Computed values

With r²SCAN-L, we obtain for the point defect V_Nb^{0} in NbHf3CN2 (space group Imm2, No. 44) (35-atom cell) a density of states within about 0.4 eV of the Fermi level of 0.469 states/eV per atom.
Calculations on the point defect W_Ba in rhombohedral TaBiBa2O6 (1 in 6) with r²SCAN (remark: doubtful) yield a calculated widest gap near the Fermi level of 1.131 eV. In experiments on TaBiBa2O6 (R-3), the band gap is 3.2 eV (film, 40 nm, optical absorption).
With MACE-MPA-0 (machine-learned potential), we obtain for the point defect Cu_Ag (next to 6 Ag and 6 Pt) in Ag3Pt2 (space group R-3m, No. 166) (1 in 21) a substitution energy of -0.1 eV.
With HSE06+D3, we obtain for Ga2SnI6 (space group R3) an electron effective mass of 0.51 m_e.
With r²SCAN, we obtain for Cu4Pt5W (space group P4/mmm, No. 123) a formation energy of -0.2 eV/atom.
Calculations on SnGe3 (space group R-3m, No. 166) with HSE06 yield a density of states within about 0.4 eV of the Fermi level of 0.042 states/eV per atom.
With rVV10, we obtain for an ultrathin sheet of Sn2O3 (space group C2/m, No. 12) (2 layers) an electron affinity of 4.0 eV.
Calculations on Ta3HfC2 (space group P-3m1, No. 164) with HSE06 yield an elastic constant C33 of 489.2 GPa, an elastic constant C44 of 132.8 GPa and a Poisson's ratio (Hill average) of 0.220.
With MEAM (force field), we obtain for Al5NiCo4 (space group P4/mmm, No. 123) a bulk modulus of 161 GPa.
With r²SCAN, we obtain for the (001) surface of ZnAuPd3 (space group C2/c, No. 15) (4.5 Å film) a density of states within about 0.2 eV of the Fermi level of 0.457 states/eV per atom.
Calculations on the point defect Br_Te in SnPd6Te2 (space group P31m, No. 157) (1 in 12) with r²SCAN-L yield a density of states within about 0.4 eV of the Fermi level of 0.439 states/eV per atom.
With r²SCAN, we obtain for PtHfSi2 (space group Pmn2_1, No. 31) a lattice constant a of 4.057 Å, a lattice constant b of 5.765 Å, a lattice constant c of 5.257 Å, a density of 11.61 g/cm³, a mean distance to the nearest neighbour of 2.580 Å and a shortest distance between two atoms of 2.523 Å.
With HSE06, we obtain for the (001) surface of Nb2B3 (space group Cmcm, No. 63) (6.2 Å film) a calculated band gap of 0.0 eV.
With r²SCAN-L, we obtain for PuO2 (space group Fm-3m, No. 225) a largest spin moment on one atom of 4.131 μB.
With PBEsol, we obtain for the (100) surface of La2GeS5 (space group Pbam, No. 55) (7.7 Å film) an electron affinity of 5.4 eV.
Calculations on the point defect Ta_Nb in NiMoNb2 (space group P4/mmm, No. 123) (1 in 16) with SevenNet-l3i5 (machine-learned potential) (remark: doubtful: the result may have an error that comes from the set-up or the analysis) yield a substitution energy of -0.3 eV.